MACE-MPA-0 (machine-learned potential) predicts that Hf2ZrCr2N5 (R3m) has a VRH shear modulus G of 114.1 GPa, a VRH-averaged elastic modulus E of 293.0 GPa, a second-order elastic constant C11 of 390.2 GPa, a second-order elastic constant C12 of 163.9 GPa, a second-order elastic constant C13 of 151.7 GPa and a second-order elastic constant C33 of 332.6 GPa.
GGA-PBEsol gives lithium indium disulfide (P3m1) (remark: without LO-TO splitting) a maximum zone-center phonon frequency (no LO-TO splitting) of 420 cm⁻¹. Experimentally, LiInS2 (Pna21) has a highest zone-centre phonon of 400.4 cm⁻¹ (single crystal, polarized infrared reflectivity fit).
GGA-PBE predicts that S1 Se1 Zn2 (P3m1) (remark: without LO-TO splitting) has a maximum zone-center phonon frequency (no LO-TO splitting) of 315 cm⁻¹.
GGA-PBEsol predicts that a two-dimensional (2D) nanosheet of Mo1 S4 W1 has a mean 2D Young's modulus of 119.7 N/m.
SevenNet-0 (machine-learned potential) gives beta′-NbRu (-0.5% [110] uniaxial strain) a strain energy per atom of 0.060 meV atom⁻¹ and a tension-positive uniaxial stress of -0.242 GPa.
r²SCAN+rVV10 predicts that Mo3 N2 Zr1 (Amm2) (at 15 gigapascals) has a density of states within about 0.2 eV of the Fermi energy of 0.547 states/eV per atom.
r²SCAN predicts that 4H-elemental silicon (P6_3/mmc) has a theoretical band-gap energy of 0.77 eV. In the lab, Si (diamond structure, Fd-3m) shows a band gap of 1.12 eV.
GGA-PBE predicts that C2 Co1 Nb2 (P4/mbm) has a volume of 10.7 Å^3/atom.
GGA-PBE gives Al1 Ga1 In1 P3 (Cm) (+0.75% (100) biaxial strain) a first-shell Ga bond distance (max.) of 2.423 Å and an out-of-plane strain normal to (100) of -0.426 %.
LAK gives Ge2 O8 Si1 W1 (P3) (remark: doubtful: it includes the strain energy of another functional's geometry) an enthalpy of formation of -2.04 eV atom⁻¹.
PBE+D3(BJ) predicts that Mo1 Se1 Te1 (P-6m2) has a bulk modulus K of 52 GPa.
GGA-PBEsol predicts that Cu2 Ga1 O4 Sc1 (P-3m1) (at 6 gigapascals) (remark: doubtful) has a reciprocal of the direction-averaged inverse hole effective mass of 0.958 m0.
LDA predicts that HfOF2 (P4/mmm) (at 3 GPa) has a volume of 15.9 Å^3/atom.
PET-MAD-S 1.6 (machine-learned potential) gives Au1 Na1 S2 (I4_1/amd) a bulk modulus K of 48 GPa.
GGA-PBE predicts that Lu1 Mg1 (Pm-3m) (at the lattice parameters of MgY) has a bulk modulus K of 36 GPa.
LDA gives Ca1 O6 Sn2 Sr1 (Imm2) (at the lattice parameters of SrCaRu2O6) a ⟨dNN⟩ of 2.029 Å and a mean Sn-site bond distance (CN = 6) of 1.978 Å.
GFN1-xTB (tight binding) gives In7 N8 Sc1 (C2/m) a lowest zone-centre optic mode frequency (negative when imaginary) of 102.1 cm⁻¹.
GGA-PBEsol predicts that Pb2 S1 Te1 (R-3m) (+3% (0001) biaxial strain) (remark: without LO-TO splitting) has a maximum zone-center phonon frequency (no LO-TO splitting) of 161 cm⁻¹.
MACE-MPA-0+D3(BJ) (machine-learned potential) gives titanium orthosilicate (Cmmm) (-2% (001) biaxial strain) a lowest zone-centre optic mode frequency (negative when imaginary) of 164.4 cm⁻¹.
PET-OMAD-S (machine-learned potential) predicts that As2 Cu2 Sr1 (P-3m1) has a volume of 20.0 Å^3/atom.
r²SCAN gives Co1 Ge4 Pt3 (Pm) (+1.5% (001) biaxial strain) a volume of 15.7 Å^3/atom.
GGA-PBEsol predicts that MnTiO3 (R3c) (remark: not the ground state) has a volume of 10.5 Å^3/atom. When MnTiO3 (R-3) is measured, the volume is 10.89 Å³/atom (diffraction).
LDA gives Ge1 V3 (Pm-3m) (remark: doubtful) an average band velocity magnitude at EF of 2.183 10⁵ m/s.
LDA gives NbMo2ReS8 (Imm2) (remark: doubtful: it includes the strain energy of another functional's geometry) an enthalpy of formation of -1.19 eV atom⁻¹.
mBJ gives Hf2 O10 Zr3 (R-3m) (+3% (11-20) biaxial strain) a me* of 1.34 m0.
r²SCAN predicts that Co1 Rh1 (R-3m) (remark: not the ground state) has a net magnetization of 1.36 μB/atom.
r²SCAN gives Nb1 O10 Ta1 V2 (Pm) a reciprocal of the direction-averaged inverse hole effective mass of 2.554 m0.
r²SCAN predicts that a two-dimensional (2D) nanosheet of mercury dibromide has a me* of 0.56 m0.
RPBE predicts that B1 Cu2 K1 N2 (I4/mmm) has a volume of 13.0 Å^3/atom.
r²SCAN predicts that KScTi2O6 (Amm2) (on the lattice of KScZr2O6) has a reciprocal of the direction-averaged inverse hole effective mass of 1.793 m0.
GGA-PBE predicts that NiAu2In3 (P3m1) has a density of states within about 0.2 eV of the Fermi energy of 0.367 states/eV per atom.
GGA-PBE predicts that Bi1 Sb7 (R3m) (remark: without LO-TO splitting) has a maximum zone-center phonon frequency (no LO-TO splitting) of 148 cm⁻¹.